DFT-PBEsol predicts that LiTaOsGe (space group F4̄3m) has an elastic constant C44 of 131.6 GPa, a Poisson's ratio (Hill average) of 0.309, a longitudinal speed of sound in a polycrystal of 4.957 km/s, a transverse speed of sound in a polycrystal of 2.604 km/s and an elastic Debye temperature of 358.6 K.
Experiment gives BP (zincblende, F-43m) a cohesive energy of 5.2 eV per atom. AFQMC predicts that wurtzite BP (space group P63mc) has a cohesive energy of 5.253 eV/atom.
PET-OMAD-S (machine-learned potential) predicts that RbCsPdC₂ (space group P3m1) has a volume of 27.0 Å³ per atom.
DFT-PBEsol gives PbSn₄SeTe₄ (space group I4mm) a volume of 30.7 Å³ per atom.
DFT (r2SCAN) predicts that SrAlSi (space group I4₁md) (at the lattice parameters of SrGaSi) has a phonon-limited resistivity at 300 K of 70.1 μΩ cm.
hybrid DFT (HSE06) gives MgCd2S3 (space group P3m1) a calculated band gap of 2.56 eV.
r²SCAN+rVV10 predicts that MoWSe2Te2 (space group P3m1) has a lowest optical phonon at the zone centre (negative if imaginary) of 23.21 cm⁻¹.
When SiC (51-layer polytype, R3m) is measured, the volume is 10.34 Å³/atom (diffraction). DFT-PBEsol predicts that silicon carbide (space group Pnnm) has a volume of 10.8 Å³ per atom.
DFT (r2SCAN) gives Li₃Ga (space group Fm3̄m) ((110) biaxial strain, ε = -2.4%) (remark: without LO-TO splitting) a highest zone-center phonon of 421 cm⁻¹.
rVV10 gives V6GeSi (space group Pm-3) (remark: doubtful: it includes the strain energy of another functional's geometry) a formation energy of -0.33 eV per atom.
r²SCAN+rVV10 gives VNi₅ (space group C2/m) (uniaxial [001] strain of +0.5%) a volume of 10.6 Å³ per atom.
MACE-MPA-0 (machine-learned potential) predicts that MgAg₂SnTe₄ (space group I4̄) (uniaxial ε_[100] = +2.4%, ε_⊥ = 0) has an energy relative to the unstrained cell of 2.503 meV/atom and a uniaxial stress, positive in tension of 0.954 GPa.
rVV10 gives ZrTiSe3Te (space group P3m1) a density of states within about 0.2 eV of the Fermi level of 0.273 states/eV per atom, a shear modulus (Hill average) of 21.01 GPa, a Young's modulus (Hill average) of 52.32 GPa, an elastic constant C11 of 94.75 GPa, an elastic constant C12 of 23.01 GPa and an elastic constant C13 of 12.93 GPa.
PET-OMAD-S (machine-learned potential) predicts that MgZr₃N (space group Pmmm) ((100) biaxial strain, ε = -3.6%) (remark: without LO-TO splitting) has a highest zone-center phonon of 628 cm⁻¹.
In experiments on HfSiO4 (I41/amd), the volume is 10.73 Å³/atom (diffraction). SevenNet-l3i5 (machine-learned potential) gives hafnium silicate (space group I4̄m2) a volume of 23.4 Å³ per atom.
PBEsol+DMFT predicts that Hf₂NiAl₃ (space group R3̄m) has a largest lasting moment of a d shell in the paramagnet of 0.079 μB, a largest instantaneous moment of a d shell of 1.021 μB and a mass enhancement of the quasiparticles of 1.061.
DFT-PBEsol gives Rb₂K₂Au₄Se₃S (space group Imm2) an electron effective mass of 0.37 electron masses.
DFT (LDA) predicts that cobalt aluminide (space group P2₁3) has a volume of 11.4 Å³ per atom.
DFT (r2SCAN) gives TiNiCo₅ (space group P4/mmm) (at the lattice parameters of TiNiPt₅) (remark: doubtful) a magnetic moment of 1.27 μB per atom.
DFT (r2SCAN) gives YK2BiSeS3 (space group Pm) (on the lattice of YTl2BiSeS3) a lowest optical phonon at the zone centre (negative if imaginary) of 45.97 cm⁻¹, a mean electronic relative permittivity of 5.596 and a long-wavelength refractive index (mean over directions) of 2.365.
hybrid DFT (HSE06) gives ordered Si₀.₅Sn₀.₅ (space group P6₃mc) (-1.5% biaxial strain parallel to (0001), zero out-of-plane strain) (remark: without LO-TO splitting) a highest zone-center phonon of 369 cm⁻¹.
DFT (LDA) predicts that Y2VSbO8 (space group I-4m2) (remark: doubtful: it includes the strain energy of another functional's geometry) has a formation energy of -2.98 eV per atom.
DFT (r2SCAN) predicts that Zr3GeO8 (space group I-42m) (-2% biaxial strain in the (110) plane) has a static dielectric constant of 23.2.
TASK predicts that Ba₂AuAs (space group R3̄m) has an electron effective mass of 0.40 electron masses.
optB88-vdW predicts that Ti₃MoGa₂ (space group P2/m) has a density of states within about 0.4 eV of the Fermi level of 0.614 states/eV per atom.
DFT (r2SCAN) gives damiaoite (PtIn₂) ((111) biaxial strain, ε = +2.4%) (remark: without LO-TO splitting) a highest zone-center phonon of 138 cm⁻¹.
hybrid DFT (HSE06) gives K₂PbI₄ (space group C2/m) (at the lattice parameters of Rb₂PbI₄) (remark: without LO-TO splitting) a highest zone-center phonon of 99 cm⁻¹.
DFT (r2SCAN) predicts that SnSi₂ (space group I4̄m2) (pressure: 2 GPa) has a change in volume of -2.550 %.
DFT (r2SCAN) gives Hf2PdCu (space group P4/mmm) a lattice constant a of 3.280 Å, a lattice constant c of 6.461 Å, a density of 12.59 g/cm³ and a mean distance to the nearest neighbour of 2.813 Å.
DFT (r2SCAN) gives PNO (space group I212121) (+1% biaxial strain in the (010) plane) a lattice constant a of 4.485 Å, a lattice constant b of 4.769 Å, a lattice constant c of 7.085 Å, a density of 2.673 g/cm³, a mean distance to the nearest neighbour of 1.571 Å and a shortest distance from O to its first shell of neighbours of 1.595 Å.
SOGGA11-X gives LaScAg₂F₈ (space group I4/mmm) a calculated band gap of 6.82 eV.
HISS predicts that Fr₂Au₂SeS (space group Amm2) (remark: doubtful: it includes the strain energy of another functional's geometry) has an energy of mixing from FrAuSe and FrAuS in the Cmcm structure of 1.946 meV/atom.